Calculated properties

crystal	symmetry	case	method	remark	result	measured
C18H12Br4	P-1	P = 6 GPa	BEEF-vdW	-	calculated Eg 1.1 eV	-
Mn6O	P-31m	ε_[11-20] = -0.75%, uniaxial	r2SCAN meta-GGA	-	calculated Eg 0.0 eV	-
L12-ordered Fe3Pt	-	-	r2SCAN+rVV10	-	net magnetic moment μ 2.3 Bohr magnetons per atom	saturation moment per atom 2.24 μB (Cu3Au type, 0 K, ordered state)
cubic diamond (C)	-	-	r2SCAN meta-GGA	-	mean atomic volume 6 Å³/atom	volume 5.67 Å³/atom (diffraction)
Ga2InPAs2	P3m1	+1.5% (0001) biaxial strain	HSE06 hybrid DFT	-	mean atomic volume 24 Å³/atom	-
RuCrCoGa	F-43m	-	PBEsol+DMFT	-	max. long-lived d moment (PM state) 2.165 μ_B; largest instantaneous d-electron local moment 2.766 μ_B	-
SrBi3Fe3TiO12	R3	-	HSE06 hybrid DFT	-	net magnetic moment μ 0.8 Bohr magnetons per atom	-
Al2Ge2O7	C2/c	-	mBJ	-	calculated Eg 5.7 eV	-
CIN	R3m	-	r2SCAN+D3(BJ)	-	mean atomic volume 26 Å³/atom	-
Co2AgCu	R-3m	↑↓↑↓ spin order	DFT (PBEsol)	-	calculated Eg 0.0 eV	-
Np	Im-3m	-	HSE06 hybrid DFT	-	mean atomic volume 17 Å³/atom	Np (Pnma): volume 19.22 Å³/atom (diffraction)
Ba2Mg6Si2Ge	Amm2	-	HSEsol	-	DOS within ~0.4 eV of EF 0.312 states/eV per atom	-
Mn2CoCd	F-43m	-	HSE06 hybrid DFT	not the ground state	net magnetic moment μ 2.6 Bohr magnetons per atom	-
Ga3AlTeSe3	P3m1	P = 2 GPa	HSE06+D3	-	calculated Eg 1.3 eV	-
In4Bi	P-3m1	-	PET-OMAD-S (machine-learned potential)	-	lowest optical phonon frequency at Γ (imaginary shown as negative) 19.16 1/cm	-
NbMoCo	Cm	P = 2.5 GPa	r2SCAN meta-GGA	-	calculated Eg 0.0 eV	-
Mg2Ag3Cd3	P-6m2	ε_[1-100] = +0.8%, uniaxial	DFT (PBEsol)	-	DOS within ~0.2 eV of EF 0.302 states/eV per atom; strain-induced change in total energy 0.283 meV atom⁻¹; σ (uniaxial, tension positive) 0.739 GPa	-
Fe4IrAl5	P4/mmm	-0.8% (001) biaxial strain	DFT (PBEsol)	-	DOS within ~0.2 eV of EF 0.896 states/eV per atom; spin polarization near EF -67.84 %; max. atomic spin moment ms 0.755 μ_B; strain-induced change in total energy 1.509 meV atom⁻¹; direction-averaged in-plane stress σip (positive for tension) -2.644 GPa	-
CoVO4	Cmmm	+1% (100) biaxial strain	r2SCAN meta-GGA	-	mean atomic volume 9 Å³/atom	-
NiNb2S4Se2	C2/m	-	r2SCAN+D3(BJ)	-	shortest S nearest-neighbour distance 2.173 Å; longest S bond length in the first coordination shell 2.599 Å	-
AgZnAlSe3	Cc	-	PET-OMAD-S (machine-learned potential)	-	E_f -0.6 eV atom⁻¹	-
Mo6SnPb	P4/mmm	-	HSE06 hybrid DFT	-	calculated Eg 0.0 eV	-
AlGa3S4Br4	Cm	-	r2SCAN+D3(BJ)	-	conduction-band effective mass 0.39 m0	-
BaFe2P4O14	C2/c	-	r2SCAN meta-GGA	not the ground state	calculated Eg 1.8 eV	-